Simulation summary

HfMoNb2N4 (#25) was studied in PBE, where its DOS near EF (about ±0.2 eV) equals 0.182 states/eV per atom.
anti-K2NiF4-type Ca4Sb2O was studied in r2SCAN, where its ΔEf equals -1.9 eV atom⁻¹.
Within HSE06@PBE, MgZn2O3 (Imm2) (+3% biaxial strain in the (001) plane) is found to have a calculated E_gap of 3.1 eV. In the lab, MgZn2O3 (alloy, P63mc) shows a band gap of 3.99 eV (film, optical transmission).
Within SevenNet-l3i5 (machine-learned potential), beta-Si3N4 (P63/m) (at 15 GPa) is found to have an average volume per atom of 10 A^3/atom. As measured, Si3N4 (P63/m) at ambient pressure has a volume of 10.39 Å³/atom (150 K, diffraction).
Within r2SCAN, manganese diboride (#191) (at 20 GPa) is found to have a magnetic moment of 0.0 μ_B/atom. Experimentally, MnB2 (AlB2 type, P6/mmm) at ambient pressure has a saturation moment per atom of 0.0833 μB (bulk magnetic measurements).
Fe2Pt3Mn3 (#99) was studied in PBEsol (remark: doubtful), where its ΔEf equals -0.1 eV atom⁻¹.
Within PET-MAD-S 1.6 (machine-learned potential), C16 Zr2Ni (-3% uniaxial strain along [100]) is found to have an average volume per atom of 18 A^3/atom. In the lab, unstrained Zr2Ni (I4/mcm) shows a volume of 18.32 Å³/atom (diffraction).
Within PET-OMat-S (machine-learned potential), Sc3Al2N5 (Immm) (-0.5% biaxial strain in the (001) plane) is found to have an average volume per atom of 10 A^3/atom.
Within HSE06@PBE, Sn3S4Se2 (#8) (-0.75% biaxial strain in the (001) plane) is found to have a calculated E_gap of 1.5 eV.
Within PBE, monoclinic copper(II) fluoride (-4.5% uniaxial strain along [001]) (remark: not the ground state; doubtful) is found to have an average lateral strain of 1.888 %.
NbSi7C8 (#8) was studied in SevenNet-0 (machine-learned potential), where its ΔEf equals -0.2 eV atom⁻¹.
Within r2SCAN, CaPtGa (#62) (+2% uniaxial strain along [100]) is found to have a cell length a of 7.235 Å, a b-axis lattice constant of 4.396 Å, a c-axis length of 7.527 Å, a calculated density of 8.460 g/cm3, a ⟨dNN⟩ of 2.726 Å and a shortest Pt nearest-neighbour distance of 2.590 Å. As measured, CaPtGa (Pnma) has a = 7.184, b = 4.429, c = 7.595 Å (diffraction, on the paper's own axes).
Within GLLB-SC, m-hafnium oxide (at 3 GPa) is found to have an average electron effective mass of 1.30 m_e.
TaCd3 (Pm-3m) (+1% biaxial strain in the (001) plane) was studied in PET-OMat-S (machine-learned potential), where its strain energy equals 1.502 meV/atom and its avg. in-plane stress (+ = tension) equals 1.143 GPa.
vanadium dioxide (#14) was studied in PBE, where its calculated density equals 4.862 g/cm3, its ⟨dNN⟩ equals 1.943 Å, its cell length a equals 4.799 Å, its b-axis lattice constant equals 4.836 Å, its c-axis length equals 4.982 Å and its conventional unit cell angle β equals 101.5 °. Measurements on VO2 (P21/c) find a density of 4.65 g/cm³ and a = 5.75 Å (monoclinic M1, 300 K, diffraction, on the paper's own axes).
Within PBEsol, ordered InSb0.25As0.5P0.25 (#111) (-3% biaxial strain in the (110) plane, other dimensions held) is found to have a calculated E_gap of 0.0 eV.